Calculated properties

## NaH₃NBr (space group P2₁, #4)
HSE results
calculated band gap: 5.33 eV

## Te (space group Pnnm, #58)
rev-vdW-DF2 results
atomic volume: 37.5 Å3/atom
experimental value: Te (P3121): volume 34.00 Å³/atom (diffraction)

## CaLaPTe (space group R3m)
r²SCAN results
electron effective mass m*: 0.40 m_e

## ZnPdLa (space group Pnma, #62)
BEEF-vdW results
calculated band gap: 0.00 eV

## BeCu2GeS4 (space group I-4)
HSE results
calculated band gap: 2.42 eV

## Pt₃CaSi₂ (space group P6/mmm, #191)
SevenNet-l3i5 (machine-learned potential) results
lowest optical phonon frequency at Γ (imaginary shown as negative): -42.41 cm-1

## C₂H₃As (space group Cmc2₁, #36)
r²SCAN+D3(BJ) results
electron effective mass m*: 1.30 m_e

## Cu₂Nb (space group Fd3̄m, #227)
HSE results
density of states within about 0.2 eV of the Fermi energy: 0.517 states/eV per atom
spin polarization near EF: -43.75 %
Hill shear modulus: 59.17 GPa
Young's modulus (Voigt–Reuss–Hill average): 158.0 GPa
elastic tensor component C11: 261.6 GPa
elastic tensor component C12: 108.8 GPa

## Sc4NiPt2Cu (space group R-3m)
PET-OMat-S (machine-learned potential) results
B0: 115 GPa

## In6GaAs7 (space group R3)
SevenNet-l3i5+D3(BJ) (machine-learned potential) results
B0: 56 GPa

## PbB2HfO6 (space group R-3)
GGA-PBEsol results
remark: without LO-TO splitting
top zone-centre optical mode: 1233 cm-1

## C₄H₆I₂N₂Zn (space group Cmcm, #63)
HSE06+D3(BJ) results
calculated direct band gap: 5.093 eV